Simulation summary

| Formula | Symmetry | System | Theory | Remark | Result | experimental value |
|---|---|---|---|---|---|---|
| AgFe2GaTe4 | Fmm2 | - | DFT-PBEsol | not the ground state | a 8.603 Å; b lattice parameter 8.618 Å; c-axis length 11.92 Å; density 6.009 g/cm3; ⟨d_NN⟩ 2.586 Å | - |
| Eu2O2S | P-3m1, no. 164 | - | MACE-MPA-0 (machine-learned potential) | - | volume 18 Å³ per atom | - |
| CoPt2Ni5 | I4/mmm, no. 139 | - | WC | - | density of electronic states g(E) within roughly 0.2 eV on either side of the Fermi level 1.348 states/eV per atom; near-E_F spin polarization -69.53 %; max. atomic spin moment m_s 1.879 Bohr magnetons | - |
| TaCuTe5 | Cmcm, no. 63 | - | r2SCAN+rVV10 | - | density 7.579 g/cm3; ⟨d_NN⟩ 2.713 Å; a 3.709 Å; b lattice parameter 13.67 Å; c-axis length 15.25 Å; ⟨d⟩ from the Cu site to its 6 NNs 2.662 Å | - |
| Ba4ZnO5 | I4, no. 79 | - | DFT (LDA) | doubtful: it includes the strain energy of another functional's geometry | ΔH_f -2.5 eV atom⁻¹ | - |
| Y6WS12 | R-3, no. 148 | -2.4% (0001) biaxial strain | r2SCAN0 | - | theoretical minimum direct energy gap 2.288 eV | - |
| akimotoite (MgSiO3) | - | uniaxial [1-100] strain of -4.5% | AK13 | - | electron band mass 0.48 m_e | - |
| C6H9FO4 | P212121, no. 19 | at a pressure of 6 GPa | GW (G₀W₀@r2SCAN) | - | theoretical band gap E_g 7.6 eV | - |
| Hf2Mn2N | Cmmm, no. 65 | - | DFT (r2SCAN) | - | density 10.78 g/cm3; ⟨d_NN⟩ 2.095 Å; a 6.724 Å; b lattice parameter 7.002 Å; c-axis length 3.148 Å; Mn-site bond distance averaged over the first neighbor shell 2.006 Å | - |
| TaZr2SiGe | Pmc21 | - | DFT-PBEsol | - | volume 18 Å³ per atom | - |
| HfOI2 | R3m | at 0.5 GPa | HSE06+D3 | - | volume 23 Å³ per atom | - |
| SrCuGe | P63/mmc | - | vdW-DF-C09 | - | ΔH_f -0.5 eV atom⁻¹ | - |
| Hg2Cd3Se4Te | Imm2, no. 44 | - | AK13 | - | theoretical minimum direct energy gap 0.818 eV | - |
| Ti2Co3Ga | R-3m, no. 166 | - | hybrid DFT (HSE06) | doubtful: it includes the strain energy of another functional's geometry | ΔH_f 0.0 eV atom⁻¹ | - |
| 15R-SiC | R3m, no. 160 | uniaxial [1-100] strain of -1.6% | mBJ | - | hole conductivity effective mass (directional harmonic mean) 0.684 m_e | unstrained SiC (4H, P63mc): hole mass = 1 m_e (300 K) |
| ZnGaAlS4 | I-4, no. 82 | - | DFT-PBEsol | - | volume 20 Å³ per atom | - |
| Mn2Ir4GaAl | P4/mmm, no. 123 | - | PET-OMat-S (machine-learned potential) | - | volume 14 Å³ per atom | - |
| Ba3PbW2O6F8 | P1, no. 1 | lattice parameters set to Ba3CaW2O6F8 values | DFT-PBEsol | doubtful | hole conductivity effective mass (directional harmonic mean) 3.671 m_e | - |
| Co2NiSn | P4/mmm, no. 123 | lattice parameters set to Co2NiGa values | PBEsol+SOC | - | net magnetization 0.5 μB/atom | - |
| Li6UO6 | R-3m, no. 166 | +2% (0001) biaxial strain | DFT-PBEsol | without LO-TO splitting | highest phonon wavenumber at q = 0 (without LO–TO splitting) 695 cm^-1 | - |
| InTe3 | Cmcm, no. 63 | - | rev-vdW-DF2 | - | density 6.578 g/cm3; ⟨d_NN⟩ 3.057 Å; a 4.250 Å; b lattice parameter 28.20 Å; c-axis length 4.192 Å; ⟨d⟩ from the In site to its 9 NNs 3.442 Å | - |
| CaI2 | Pnma | - | hybrid DFT (HSE06) | - | theoretical band gap E_g 4.8 eV | CaI2 (P-3m1): band gap = 6.0 eV |
| TaCu5 | P-62m, no. 189 | - | EAM (force field) | - | G_Hill 51.17 GPa; Young's modulus (Voigt–Reuss–Hill average) 136.2 GPa; C11 200.8 GPa; C12 108.7 GPa; C13 81.75 GPa; C33 265.3 GPa | - |
| P4S9 | P21/c, no. 14 | - | r2SCAN+D3(BJ) | - | shortest S–neighbor distance in the first coordination shell 1.911 Å; longest S–neighbour distance in the first coordination sphere 2.116 Å | - |
| FeCo4Pt6Rh | Pmm2, no. 25 | - | HSEsol | - | density of electronic states g(E) within roughly 0.4 eV on either side of the Fermi level 0.468 states/eV per atom; near-E_F spin polarization -35.88 %; max. atomic spin moment m_s 3.569 Bohr magnetons | - |
| NiAs-type NbS | - | uniaxial [11-20] strain of -0.75% | hybrid DFT (HSE06) | - | theoretical band gap E_g 0.0 eV | - |
| NaFeF3 | Cmcm, no. 63 | uniaxial [010] strain of -2% | DFT-PBEsol | - | density of electronic states g(E) within roughly 0.2 eV on either side of the Fermi level 0.674 states/eV per atom; near-E_F spin polarization -100 %; max. atomic spin moment m_s 3.645 Bohr magnetons; strain energy 1.097 meV per atom; σ (uniaxial, tension positive) -1.163 GPa | unstrained NaFeF3 (Pnma): ordered moment = 4.246 μB (for Fe, 2 K, neutron powder diffraction) |
| WMo2Ni2 | I4mm, no. 107 | - | DFT-PBEsol | - | density of electronic states g(E) within roughly 0.2 eV on either side of the Fermi level 0.370 states/eV per atom | - |
| Ca3HfTiMnO9 | P3m1 | - | MACE-MPA-0 (machine-learned potential) | - | volume 12 Å³ per atom | - |
| VMnFeMg | F-43m, no. 216 | - | DFT (r2SCAN) | doubtful | ΔH_f 0.0 eV atom⁻¹ | - |
| PdNi4Cu4In3 | P3m1, no. 156 | at a pressure of 6 GPa | hybrid DFT (HSE06) | - | density of electronic states g(E) within roughly 0.4 eV on either side of the Fermi level 0.330 states/eV per atom | - |
| TiNiSi3 | Cmmm | - | PET-OMat-S (machine-learned potential) | - | lowest ω_opt(Γ) (< 0 if imaginary) 39.90 cm^-1 | - |